crystal & space group & functional & cell volume per atom [A^3/atom] & observed \\
\hline
Bi4Pd4Zr3 & I-42m & r2SCAN & 24.3 & - \\
RhHfGe2 & Pbam & r2SCAN & 16.2 & volume 16.35 Å³/atom (diffraction) \\